Simulation summary

When a nanosheet of ordered WS1.5Se0.5 (Cm, No. 8) (2L) is calculated with LDA (remark: doubtful), the IP is 5.83 eV.
When ZrHfO3 (C2/m, No. 12) is calculated with r2SCAN, the mean atomic volume is 13.0 Å3/atom.
We ran HSE06 on Zn2HfMg (110) (Fm-3m, No. 225) (6.9 Å thick film) and found that its calculated energy band gap is 0.00 eV.
When the (101) surface of SmCo2Ge2 (I4/mmm) (11.0 Å film) is calculated with PBEsol, the electronic DOS in a window of about ±0.2 eV centered on the Fermi energy is 2.408 states/eV per atom, the spin polarization near the Fermi level is 67.39 % and the maximum site-projected spin moment is 5.601 μ_B.
We ran SG4 on the neutral germanium vacancy (V_Ge) (5-fold site) in Au2LaGe2 (P4/nmm, No. 129) (30-site supercell, all Δμ = 0 relative to the elemental phases) (remark: doubtful: it includes the strain energy of another functional's geometry) and found that its E_f is 2.28 eV.
We ran optB88-vdW on a substitutional zirconium impurity at the calcium site (Zr_Ca) (4-fold site) in Pd2Ca5 (P-1, No. 2) (1/20 substitution) and found that its electronic DOS in a window of about ±0.4 eV centered on the Fermi energy is 0.724 states/eV per atom.
We ran PET-OMat-S (machine-learned potential) on TaAu3Se3S (R3m, No. 160) and found that its isotropic aggregate V_S is 1.353 km s⁻¹ and its Debye temperature from elastic constants is 146.0 K.
We ran LDA on FeYGe2 (R-3m, No. 166) (remark: not the ground state) and found that its electronic DOS in a window of about ±0.2 eV centered on the Fermi energy is 0.808 states/eV per atom, its average band velocity magnitude at E_F is 3.102 10⁵ m/s and its maximum site-projected spin moment is 0.000 μ_B.
We ran HSE06 on a neutral gallium antisite on the aluminum site (Ga_Al) (13-fold site) in Al6Ga2Ru (P31m, No. 157) (27-site supercell, all Δμ = 0 relative to the elemental phases) (remark: doubtful: it includes the strain energy of another functional's geometry) and found that its E_f is 0.12 eV.
We ran OFR2 on a substitutional tantalum impurity at the molybdenum site (Ta_Mo) in ordered V3W0.5Mo0.5 (Amm2, No. 38) (1/4 substitution) (remark: doubtful: it includes the strain energy of another functional's geometry) and found that its energy of substitution is 0.46 eV.
We ran PBEsol on GaCu2BaS4 (100) (I-42m, No. 121) (12.7 Å thick film) and found that its surface energy is 0.34 J/m^2.
When a neutral Se-on-Hg antisite in HgCr2Se4 (Fd-3m) (28-atom cell, from the pure elements) is calculated with r2SCAN, the E_f is 1.55 eV.
We ran HSE06 on Mo2LaRbO8 (P4/nnc, No. 126) and found that its calculated widest gap in the density of states around E_F is 5.545 eV and its calculated energy of the lowest unoccupied state relative to the highest occupied state is 5.545 eV.
When NiHf2Si2 (010) (C2/m, No. 12) (5.8 Å thick film) is calculated with HSEsol, the calculated energy band gap is 0.00 eV.
Experimentally, undoped Cu2ThBa2S5 (C2/m) has a band gap of 1.86 eV (single crystal, single-crystal optical measurement). We ran r2SCAN+rVV10 on a substitutional zinc impurity at the copper site (Zn_Cu) in Cu2ThBa2S5 (C2/m, No. 12) (1/6 substitution) and found that its calculated widest gap in the density of states around E_F is 1.003 eV and its calculated energy of the lowest unoccupied state relative to the highest occupied state is 0.000 eV.
When a slab cut parallel to the (100) plane of BaAl2S4 (barium thioaluminate) (thickness: approx. 8 Å, indexing: ordered cell, substitution: Se for outermost S) is calculated with PBEsol, the average nearest-neighbor distance is 2.431 Å, the thickness excluding van der Waals radii is 6.752 Å and the nearest-neighbor distance between a substituted site and the rest of the film is 2.379 Å.
When a substitutional sodium impurity at the copper site (Na_Cu) in Cu2GeS3 (copper germanium sulfide) (Imm2, No. 44) (25% Na doping) is calculated with r2SCAN, the a is 3.775 Å, the cell length b is 11.47 Å, the c is 5.453 Å, the average distance from the impurity site to the 4 nearest atoms is 2.625 Å and the atomic volume change ΔΩ/Ω_0 is 7.545 %.
When a substitutional molybdenum impurity at the vanadium site (Mo_V) (next to 12 V and 2 Zn) in ZnV8 (I4/mmm, No. 139) (1/24 substitution) is calculated with LDA, the electronic DOS in a window of about ±0.4 eV centered on the Fermi energy is 1.260 states/eV per atom.
When Co7RuNb2Ta2 (C2/m, No. 12) is calculated with r2SCAN, the electronic DOS in a window of about ±0.4 eV centered on the Fermi energy is 1.367 states/eV per atom.
We ran PBEsol on NiIr4 (I4/m, No. 87) (remark: without LO-TO splitting) and found that its top zone-centre optical mode is 215 cm^-1.
We ran PBEsol on a neutral nickel antisite on the iron site (Ni_Fe) (next to 5 Ni and 7 Pt) in Ni4PdPt4Fe3 (Pm, No. 6) (24-site supercell) and found that its electronic DOS in a window of about ±0.4 eV centered on the Fermi energy is 1.022 states/eV per atom, its spin polarization near the Fermi level is -38.52 %, its net μ_spin per cell is 24.34 μ_B and its maximum site-projected spin moment is 3.104 μ_B.
When the neutral rubidium vacancy (V_Rb) in AgScRb2F6 (R-3, No. 148) (40-site supercell) is calculated with r2SCAN, the average outward movement of the atoms coordinating the defect site is 0.127 Å and the maximum host-atom displacement Δr_max is 0.361 Å.
Experiment gives UN (Fm-3m) an ordered moment of 0.75 μB (NaCl type, for U, 0 K, neutron diffraction). When UN (uranium nitride) (Fm-3m, No. 225) is calculated with MS-B86bl, the electronic DOS in a window of about ±0.4 eV centered on the Fermi energy is 1.677 states/eV per atom, the spin polarization near the Fermi level is 58.10 % and the maximum site-projected spin moment is 1.143 μ_B.
When ordered Ga0.5Al0.5As0.5Sb0.5 (Pmc21, No. 26) is calculated with HSE12s, the calculated energy band gap is 0.94 eV.